First-principles data

Calculations on RhCoPtAl [Pmmm, #47] (FM configuration) with HSE06 hybrid DFT (remark: doubtful) yield a largest single-site spin moment (m_max) of 2.354 μ_B. When KMnF3 (Pnma) is measured, the ordered moment is 4.8 μB (for Mn, give or take 0.2, at 10 K, by neutron diffraction, on a powder). With TASK, we obtain for KMnF3 [I4/mcm] (remark: not the ground state) a largest single-site spin moment (m_max) of 4.623 μ_B. With HSE06 hybrid DFT, we obtain for Ag3VSe4 [Imm2, #44] a largest single-site spin moment (m_max) of 1.012 μ_B. With PBEsol+U, we obtain for MgMnF6 [Fm-3m, #225] (up-up-down-down magnetic structure) a largest single-site spin moment (m_max) of 2.873 μ_B and an energy relative to the ferromagnetically initialized state of -1.610 meV per Mn atom. With HSE06 hybrid DFT, we obtain for SrMnIn3 [Pm-3m, #221] a largest single-site spin moment (m_max) of 3.772 μ_B. With HSE06 hybrid DFT, we obtain for BaAg2IrF8 [P2/m] (+4.5% biaxial strain in the (100) plane) a largest single-site spin moment (m_max) of 0.807 μ_B. Calculations on PuS [P63/mmc] (started as NiAs type) with HSEsol yield a largest single-site spin moment (m_max) of 5.459 μ_B. Calculations on MgVO3 [Cmcm] with CAM-B3LYP yield a largest single-site spin moment (m_max) of 1.004 μ_B. Calculations on ordered MnSe0.5Te0.5 [P3m1, #156] with r2SCAN+SOC (remark: not the ground state) yield a largest single-site spin moment (m_max) of 4.518 μ_B and a maximum magnitude of the site-projected orbital moment of 0.013 μ_B. With PBEsol+SOC, we obtain for La3MnAlS7 [P6_3, #173] (antiferromagnetic order between adjacent (0001) planes) a largest single-site spin moment (m_max) of 4.070 μ_B and a maximum magnitude of the site-projected orbital moment of 0.008 μ_B. Calculations on Mo2FeGaN [P4/mmm, #123] with HSE06 hybrid DFT (remark: doubtful) yield a largest single-site spin moment (m_max) of 2.693 μ_B. Experiment gives unstrained Mn2O3 (Pbca) an ordered moment of 3.1 μB (for Mn, 2 K, neutron powder diffraction). With DFT-LDA, we obtain for Mn2O3 [R-3, #148] (biaxially strained by -1% in the (0001) plane) a largest single-site spin moment (m_max) of 4.904 μ_B. Calculations on Rb2MnCl6 [Fm-3m, #225] (up-up-down-down magnetic structure) with DFT-LDA yield a largest single-site spin moment (m_max) of 2.686 μ_B and an energy relative to the ferromagnetically initialized state of -11.15 meV per Mn atom. In the lab, unstrained LiLa2RuO6 (P21/c) shows an ordered moment of 2.2 μB (for Ru, give or take 0.2, by neutron diffraction). With r2SCAN meta-GGA, we obtain for LiLa2RuO6 [C2/m] (-1.2% biaxial strain in the (001) plane) a largest single-site spin moment (m_max) of 2.016 μ_B, a strain energy per atom of 2.890 meV atom⁻¹ and an average in-plane stress (tensile positive) of -2.926 GPa. With optPBE-vdW, we obtain for Co3Sn2 [P4/mmm, #123] a largest single-site spin moment (m_max) of 1.697 μ_B. Calculations on Y2CoAuO6 [R-3] with BEEF-vdW (remark: doubtful) yield a largest single-site spin moment (m_max) of 0.678 μ_B. Calculations on melilite-type Sr2MnGe2OS6 (FM) with r2SCAN+rVV10 yield a largest single-site spin moment (m_max) of 4.322 μ_B. Calculations on GdHO2 [P2_1/m, #11] with HSE06 hybrid DFT yield a largest single-site spin moment (m_max) of 6.868 μ_B. Calculations on C14H24N2NiO15P4 [C2/c, #15] (under an applied pressure of 4 GPa) with r2SCAN+rVV10 yield a largest single-site spin moment (m_max) of 1.672 μ_B. With rev-vdW-DF2, we obtain for Mn2NiO8 [P-3, #147] (120° spin spiral) a largest single-site spin moment (m_max) of 1.094 μ_B and a magnetic energy difference E − E(FM start) of -4.234 meV per Ni atom. Calculations on GdAgO2 [P6_3/mmc, #194] with DFT (PBEsol) yield a largest single-site spin moment (m_max) of 6.763 μ_B. With DFT-LDA, we obtain for LiVPO5 [Aem2] a largest single-site spin moment (m_max) of 0.943 μ_B. With HSE06 hybrid DFT, we obtain for Mg2In3MnS8 [R-3m, #166] (under an applied pressure of 1.5 GPa) a largest single-site spin moment (m_max) of 4.167 μ_B. Calculations on Cr3GaTiSe8 [R3m, #160] (up-up-down magnetic order) with r2SCAN meta-GGA yield a largest single-site spin moment (m_max) of 3.032 μ_B and an E − E(FM start) of 42.16 meV per Cr atom. With r2SCAN+D3(BJ), we obtain for C6H8Cl6Cu2N4 [P-1, #2] (biaxially strained by -1.6% in the (001) plane) (remark: not the ground state) a largest single-site spin moment (m_max) of 0.580 μ_B, a strain energy per atom of 0.902 meV atom⁻¹ and an average in-plane stress (tensile positive) of -0.733 GPa. With HSE06 hybrid DFT, we obtain for V4CdO10 [Amm2, #38] (uniaxial [001] strain of +1.5%) a largest single-site spin moment (m_max) of 0.777 μ_B. With optPBE-vdW, we obtain for Sc3CrN4 [P2/c, #13] a largest single-site spin moment (m_max) of 2.442 μ_B. Calculations on RbFeGaF6 [P312, #149] with rSCAN yield a largest single-site spin moment (m_max) of 3.617 μ_B. With HSE12, we obtain for Li2UTe3 [C2/m] a largest single-site spin moment (m_max) of 2.030 μ_B. With PBEsol+U, we obtain for Tl2MnSnTe4 [I-42m, #121] a largest single-site spin moment (m_max) of 4.565 μ_B. Calculations on Na2MnF6 [P-31m, #162] (antiferromagnetic order between adjacent (11-20) planes) with DFT (PBEsol) yield a largest single-site spin moment (m_max) of 2.488 μ_B and an energy difference ΔE with respect to the ferromagnetically initialised state of -0.31 meV per Mn atom. Calculations on AuCu3-type PuAl3 (biaxially strained by +4.5% in the (001) plane, cell otherwise fixed) with rVV10 (remark: doubtful: the result may have an error that comes from the set-up or the analysis) yield a largest single-site spin moment (m_max) of 4.971 μ_B.